ordered Cd₀.₅Zn₀.₅Te (P3m1, #156), under uniaxial strain of -3% in the [112̄0] direction, other dimensions fixed / bond-order (force field) / strain energy Es: 4.805 meV atom⁻¹ / uniaxial normal stress (compression negative): -1.831 GPa
PbGe₃ (P3m1, #156) / DFT (PBEsol) / mean atomic volume: 27.0 Å3/atom
CsAsI₄ (Cmmm, #65) / PET-OMAD-S (machine-learned potential) / mean atomic volume: 48.4 Å3/atom
Ba₂BiTaO₆ (I4/m, #87), under uniaxial strain of +2.4% in the [001] direction, other dimensions fixed / DFT-LDA / strain energy Es: 7.651 meV atom⁻¹ / uniaxial normal stress (compression negative): 6.505 GPa
CuIn₅O₈ (F4̄3m, #216), +0.5% [001] uniaxial strain / DFT (PBE) / mean atomic volume: 13.8 Å3/atom
ordered W₀.₅Mo₀.₅S₂, isolated sheet, uniaxial ΔL/L0 = +1% along the in-plane direction orthogonal to a shortest lattice vector / DFT (PBE) / electron affinity χ: 4.24 eV
AgCuCoSn (F4̄3m, #216), P = 10 GPa / r2SCAN meta-GGA / electronic density of states near the Fermi level (within about 0.2 eV): 0.292 states/eV per atom / Fermi velocity averaged over the Fermi surface: 7.534 10⁵ m/s / near-EF spin polarization: -14.66 %
Rb₂AgI₃ (P3̄m1, #164) / r2SCAN meta-GGA (remark: doubtful) / hole effective mass (harmonic mean over directions): 2.031 mₑ
fcc titanium / PET-OMAD-S (machine-learned potential) / mean atomic volume: 16.7 Å3/atom; vs experiment: Ti (P63/mmc): volume = 17.66 Å³/atom (diffraction)
MgHfTa2O8 (P2), on the lattice of MgTiTa2O8 / DFT (PBEsol) / average distance from each atom to its closest neighbor: 1.931 Å / average of the 6 shortest interatomic distances from the Hf site: 2.051 Å
PbMnCl₂I₂, isolated sheet, isotropic in-plane strain of +4.8% / HSE03 / ionization potential (IP): 6.85 eV
cuprite-type disilver oxide / DFT (PBEsol) / calculated density: 7.394 g/cm3 / average distance from each atom to its closest neighbor: 2.037 Å / lattice constant a: 4.704 Å / average of the 2 shortest interatomic distances from the Ag site: 2.037 Å; vs experiment: density = 7200 kg/m³, a = 4.72 Å (cuprite)
Li2ZrMoO6 (R3), +4.5% shear strain between [11-20] and [0001] / DFT (PBE) (remark: doubtful) / electron effective mass: 1.79 mₑ
zinc-blende indium monoantimonide (F4̄3m, #216), +1% [111] uniaxial strain / r²SCAN+rVV10 / mean atomic volume: 35.0 Å3/atom; vs experiment: unstrained InSb (F-43m): volume = 33.98 Å³/atom (diffraction)
ordered AlSe₀.₇₅S₀.₂₅ (P3m1, #156) / PBE+D3(BJ) (remark: without LO-TO splitting) / highest-frequency Γ mode without LO–TO splitting: 471 cm⁻¹
RbSr₂AsI₂ (P6̄m2, #187) / DFT (PBEsol) / mean atomic volume: 38.2 Å3/atom
SnS2 (Fd-3m), +2.25% biaxial strain in the (001) plane / PBE+D3(BJ) / hole effective mass (harmonic mean over directions): 0.866 mₑ / strain energy Es: 4.972 meV atom⁻¹ / average in-plane stress (σxx + σyy)/2 (tensile > 0): 1.422 GPa
Co₁₅Al₄ (P4/mmm, #123), -2% (001) biaxial strain / SevenNet-l3i5 (machine-learned potential) / mean atomic volume: 11.5 Å3/atom
TiMoAl4 (Amm2) / PET-MAD-S 1.6 (machine-learned potential) (remark: without LO-TO splitting) / highest-frequency Γ mode without LO–TO splitting: 369 cm⁻¹
LiRuN (P6₃mc, #186), +2.4% (0001) biaxial strain / TPSS / strain energy Es: 18.29 meV atom⁻¹ / average in-plane stress (σxx + σyy)/2 (tensile > 0): 9.363 GPa
InBN2 (R3m) / r2SCAN meta-GGA / hole effective mass (harmonic mean over directions): 0.382 mₑ
ordered Sn₀.₁₂₅Si₀.₈₇₅ (Amm2, #38), (001) plane strained biaxially by +2%, remaining dimensions unchanged / CHGNet 0.3.0 (machine-learned potential) (remark: without LO-TO splitting) / highest-frequency Γ mode without LO–TO splitting: 360 cm⁻¹
AuCuSn₂ (Pmma, #51) / DFT (PBE) / mean atomic volume: 22.0 Å3/atom
calcite-type zinc(II) carbonate, -2.4% [0001] uniaxial strain / PET-MAD-S 1.6 (machine-learned potential) / mean atomic volume: 9.2 Å3/atom; vs experiment: unstrained ZnCO3 (R-3c): volume = 9.39 Å³/atom (diffraction)